1. C5H4N2Se2 in P2_1/m: HSE06+D3(BJ) volume 12 Å³ per atom
2. Mg4Sn3GeAs8 in P1, -1% uniaxial strain along [001]: DFT (r2SCAN) volume 27 Å³ per atom
3. XeC2O4F2 in C2/m, at 1 gigapascals: rVV10 volume 16 Å³ per atom
4. 87R-SiC, (11-20) plane strained biaxially by -2.4%: DFT (PBEsol) volume 10 Å³ per atom; vs experiment: unstrained SiC (R3m): volume 10.34 Å³/atom (diffraction)
5. WAu3 in Pmmn: EAM (force field) volume 18 Å³ per atom
6. MgMnF6 in P312: SCAN volume 11 Å³ per atom
7. Ni3AuZn in C2/c: DFT (r2SCAN) volume 12 Å³ per atom
8. ordered Sc0.5Ga0.25Al0.25N in P4mm: hybrid DFT (HSE06) volume 10 Å³ per atom
9. BeZn6Se7 in R3m: PET-OMat-S (machine-learned potential) volume 23 Å³ per atom
10. V4N in Pm-3m, -1% biaxial strain in the (110) plane: r2SCAN+rVV10 volume 12 Å³ per atom
11. NiCuAl2 in P4/mmm, (001) plane strained biaxially by -1%: DFT (LDA) volume 12 Å³ per atom
12. AsS in C2/c, at 4.5 GPa: CHGNet 0.3.0+D3(BJ) (machine-learned potential) (remark: doubtful: it relaxed to a cell whose proportions differ from the given one's by over 8%) volume 19 Å³ per atom; vs experiment: AsS (C2/c) at ambient pressure: volume 25.21 Å³/atom (diffraction)
13. C14H14Cl2N2OZn in P-1, at 2 GPa: rVV10 (remark: doubtful: the cell isn't fully relaxed) volume 9 Å³ per atom; vs experiment: C14H14Cl2N2OZn (P-1) at ambient pressure: volume 11.29 Å³/atom (293 K, diffraction)
14. ordered Cs0.5Rb1.5CuSn in Pm, (010) plane strained biaxially by +1%: PET-OMat-S (machine-learned potential) volume 42 Å³ per atom
15. TiPtS4 in P-3m1: HSE06+D3 volume 19 Å³ per atom
16. PdPt2AgO6 in Cmmm: DFT (r2SCAN) volume 12 Å³ per atom
17. In4GaAsSb4 in Imm2, -0.8% biaxial strain in the (001) plane: DFT (PBEsol) volume 32 Å³ per atom
18. In2BiSb in P-4m2: SCAN+rVV10 volume 36 Å³ per atom
19. Zr3Co2Cu3 in P-62m, uniaxial strain ε = -0.75% along [0001]: DFT (r2SCAN) volume 16 Å³ per atom
20. MnFe2In3 in Cmmm: PET-OMat-S (machine-learned potential) volume 17 Å³ per atom
21. BiGaCl6 in R-3: DFT (r2SCAN) volume 25 Å³ per atom
22. Fe4CoAl2 in R-3m, at 4 gigapascals: MACE-MPA-0 (machine-learned potential) volume 12 Å³ per atom
23. Mg7Sn in P-6m2: WC volume 23 Å³ per atom
24. PdNi3Au3In3 in P3m1: DFT (PBEsol) volume 17 Å³ per atom